Calculated properties

| crystal | space group | experimental value | method | formation energy [eV/atom] |
|---|---|---|---|---|
| CdGa₄ | I4/m | - | r2SCAN+rVV10 | 0.13 |
| Hf₂N₃H₂ | P6₃/mmc | - | r2SCAN+D4 | -1.19 |
| LiCd₅InS₇ | Pm | - | HSEsol | -0.80 |
| Hf₃InPbB₂N | R3m | - | r2SCAN | -0.88 |
| Bi₉Sc₆Ga₈IrO₃₆ | P2 | - | r2SCAN | -2.13 |
| NdPt₃Be₂ | Pnma | - | r2SCAN | -0.82 |
| BeSiP2 | I-42d | - | r2SCAN+rVV10 | -0.45 |
| Ba₃Ir₂O₉ | P-3m1 | - | r2SCAN | -1.89 |
| Hf₃GaGe₄Te | I-4m2 | - | r2SCAN+rVV10 | -0.60 |
| SnGeF4 | Aem2 | - | r2SCAN+rVV10 | -2.34 |
| Pb₇PtTi₁₆O₄₀ | Amm2 | - | r2SCANh | -2.78 |
| IrPd₃Sb₄ | P-3m1 | - | r2SCAN | -0.38 |
| K13Ga19S32 | P1 | - | r2SCAN+rVV10 | -1.12 |
| ordered In₀.₇₅Al₀.₂₅As | P-43m | - | r2SCAN+rVV10 | -0.41 |
| Ce₃(PO₄)₄ | P3₂21 | - | r2SCAN | -2.90 |
| Ag₃MgAlSiO₆ | P-6c2 | - | r2SCAN | -2.02 |
| indium(II) sulfide | I4/mcm | InS (Pnnm): formation enthalpy = -138.1 kJ/mol (298.15 K) | HSEsol | -0.51 |
| beryllium monosulfide | R3m | BeS (F-43m): formation enthalpy = -233 kJ/mol, or -1.21 eV/atom (298 K, thermochemical tables) | HSE06+D3 | -1.21 |
| beta-niobium subnitride | P-31m | formation enthalpy = -255.6 kJ/mol (298.15 K, combustion bomb calorimetry) | r2SCAN | -1.05 |
| Fe₂Pt₆Be | Fm-3m | - | r2SCAN | -0.19 |
| Si4O7Te | P-62c | - | r2SCAN | -2.59 |
| rubidium niobate | R3m | - | r2SCAN | -2.71 |
| Be2Sc2Al4O11 | C2/c | - | r2SCAN | -3.26 |
| LiMg₅Ti₁₂O₃₀ | Amm2 | - | r2SCAN | -3.19 |
| Y2Ag2In | P4/mbm | - | r2SCAN | -0.44 |
| MoSi2N4 | R3m | - | r2SCAN+rVV10 | -1.14 |
| V₄Si₂C | Pbam | - | r2SCAN | -0.58 |
| K₂Zn(N₃)N | P4/mmm | - | r2SCAN+rVV10 | -0.08 |
| Mg₂Zr₆N₉ | Cmc2₁ | - | r2SCAN | -1.72 |
| RuIr₄Pd₂Hg₂CdGa₆ | Pmm2 | - | r2SCAN | -0.40 |
| CsIn₄As₃Se₂ | C2/c | - | r2SCAN+rVV10 | -0.65 |
| Ni₃SiO₅ | C2/m | - | r2SCAN+U | -1.82 |